Ga3AlN4 (Pm, No. 6) (-3% biaxial strain in the (001) plane) was studied in GFN1-xTB (tight binding), where its strain energy equals 14.92 meV/atom and its direction-averaged in-plane stress σ_ip (positive for tension) equals -6.409 GPa.

Within GGA-PBE, LaYAl2O6 (R32, No. 155) (+5.4% shear strain between [1-100] and [0001]) is found to have a mean NN distance of 1.997 Å, a shortest La–neighbor distance in the first coordination shell of 2.411 Å and a longest La bond length in the first coordination shell of 2.494 Å.

HfZr2O6 (C2, No. 5) (+2.4% uniaxial strain along [100], other dimensions held) was studied in GGA-PBEsol, where its electron band mass equals 0.64 m0.

Within GGA-PBEsol, SnSiC2 (P-4m2, No. 115) (-1% biaxial strain in the (100) plane) is found to have a lowest Γ-point phonon frequency excluding acoustic modes (imaginary reported as negative) of 231.1 cm-1, a direction-averaged optical dielectric constant of 8.433 and a polarization-averaged long-wavelength refractive index of 2.904.

Within LDA, trigonal lithium niobate (+1.5% biaxial strain in the (0001) plane) is found to have an atomic volume of 10.4 A^3/atom. Measurements on unstrained LiNbO3 (R3c) find a volume of 10.61 Å³/atom (293 K, diffraction).

Within GGA-PBEsol, Na2CoGaO4 (C2/m, No. 12) (+2.4% uniaxial strain along [010]) is found to have a lowest Γ-point phonon frequency excluding acoustic modes (imaginary reported as negative) of 173.4 cm-1.

Within GGA-PBE, rock-salt YSe (Fm-3m) is found to have a formation energy from the elements of -1.78 eV per atom.

Within GGA-PBEsol, GeHf2N4 (Pm) is found to have a low-frequency dielectric constant of 12.9.

Within GLLB-SC, a two-dimensional crystal of HfZrO4 (HZO) (-1% uniaxial strain in its plane, at right angles to a shortest lattice vector) is found to have a calculated E_g of 7.77 eV.

Si5Ge3Sn2 (R3m) (at 1 GPa) was studied in GGA-PBEsol, where its a-axis lattice constant equals 3.972 Å, its lattice parameter c equals 50.16 Å, its density ρ equals 4.330 g cm⁻³, its mean NN distance equals 2.425 Å, its shortest Ge–neighbor distance in the first coordination shell equals 2.386 Å and its longest Ge bond length in the first coordination shell equals 2.620 Å.

Within r²SCAN, AgAl2NbCo8 (P3m1, No. 156) is found to have a net magnetization of 1.00 μB/atom.

Within HSE, HgZnSTe (P3m1, No. 156) (-0.75% biaxial strain in the (0001) plane) is found to have a calculated E_g of 0.57 eV.

Ga4P3As (Cm) (+3% uniaxial strain along [010], other dimensions held) was studied in GGA-PBE, where its electron band mass equals 0.07 m0.

W2Mo2S7Se (P3m1, No. 156) was studied in LDA, where its calculated E_g equals 0.59 eV.

KScSiO4 (P63, No. 173) was studied in WC, where its calculated E_g equals 4.45 eV.

Within GGA-PBEsol, GeZn3O4 (P4/mmm, No. 123) is found to have an atomic volume of 10.6 A^3/atom.